Calculations on Lu3TiH8 in Pm-3m, No. 221 with DFT-PBEsol yield a cell volume per atom of 9.3 A^3/atom.
Experiment gives ScBO3 (R-3c) at ambient pressure a volume of 9.93 Å³/atom (diffraction). Calculations on calcite-type ScBO3 in R-3c (at 4.5 GPa) with PET-MAD-S 1.6 (machine-learned potential) yield a cell volume per atom of 9.8 A^3/atom.
Calculations on BAlN2 in P3m1, No. 156 with PET-MAD-S 1.6+D3(BJ) (machine-learned potential) yield a cell volume per atom of 8.1 A^3/atom.
In experiments on PtZn (P4/mmm), the volume is 14.40 Å³/atom (diffraction). With DFT-PBE, we obtain for L10 PtZn in P4/mmm, No. 123 a cell volume per atom of 14.7 A^3/atom.